DFT results

Compound, Symmetry, Case, Theory, Computed band gap [eV], experiment
Ba₂SnTiO₆, #123, on the lattice of Sr2SnTiO6, PBEsol, 1.91, -
SnReSe4, P-6m2, +1.6% biaxial strain in the (0001) plane, LDA, 0.00, -
ordered Sc₀.₇₅In₀.₂₅N, #139, -, SCAN, 0.95, -
GeTe₂O₆, #14, -, mBJ, 5.00, -
Y₄PO₄Cl, #10, -, PBE0@PBE, 2.94, -
silver iodide, #225, -, GW (G0W0 from PBE), 1.12, AgI (P63mc): band gap = 2.8 eV
ferroelectric lithium niobate, -, -0.8% uniaxial strain along [0001], HSE06@PBE, 5.46, "unstrained LiNbO3 (R3c): optical gap = 3.8 eV (single crystal, onset of fundamental absorption, approximate)"
HfSn₃O₈, #12, +2.4% biaxial strain in the (001) plane, HSE06@PBE, 3.47, -